Calculated properties

HISS predicts that the (11-20) surface of Mg2SSe4Zn3 in R3m, No. 160 (4.0 Å film) has a calculated minimum direct band gap of 3.787 eV.
PBEsol gives LiLa2NbO6 in P21/c a calculated minimum direct band gap of 3.540 eV.
HSE06 predicts that the (100) surface of Sr2In2O5 in C2/m (9.6 Å film) has a calculated minimum direct band gap of 3.131 eV.
HSEsol gives the (110) surface of Cd2PoS in I-42d, No. 122 (6.7 Å film) a calculated minimum direct band gap of 1.906 eV.
r2SCAN predicts that the (11-20) surface of AcCsS2 in R-3m, No. 166 (4.4 Å film) has a calculated minimum direct band gap of 3.067 eV.
HSE06+D3 gives a 2D form of ordered In0.5Al0.5Cl3 in C2, No. 5 (1 layer) a calculated minimum direct band gap of 5.532 eV.
LDA predicts that Al2GeS in I-42d, No. 122 has a calculated minimum direct band gap of 1.506 eV.
r²SCAN+rVV10 predicts that the (001) surface of Nb2O2F3 in C2/c (10.7 Å film) has a calculated minimum direct band gap of 0.603 eV.
r²SCAN+SOC predicts that S2Sc2Se in Immm, No. 71 has a calculated minimum direct band gap of 1.924 eV.
HSE06 gives the (110) surface of Ga2SeSi in I-42d, No. 122 (8.0 Å film) a calculated minimum direct band gap of 1.769 eV.
HSE06 predicts that CsAuF6 in R-3 has a calculated minimum direct band gap of 4.771 eV.
HSE06 gives NaICl2 in P63/mmc a calculated minimum direct band gap of 2.582 eV.
MS1 predicts that a 2D form of AsP in P21/m, No. 11 (2 layers) has a calculated minimum direct band gap of 1.468 eV. When bulk P0.5As0.5 (alloy, Cmce) is measured, the band gap is 0.26 eV (absorption edge from polarised infrared reflection).
HSE12s predicts that the (11-20) surface of CuMgP in P63mc, No. 186 (3.9 Å film) has a calculated minimum direct band gap of 0.867 eV.
WC predicts that the (11-20) surface of InAlAsSb in P3m1 (10.8 Å film) has a calculated minimum direct band gap of 1.009 eV.
GW (G0W0 from r²SCAN) predicts that the (11-20) surface of AlAsGaP in P3m1, No. 156 (3.9 Å film) has a calculated minimum direct band gap of 3.760 eV.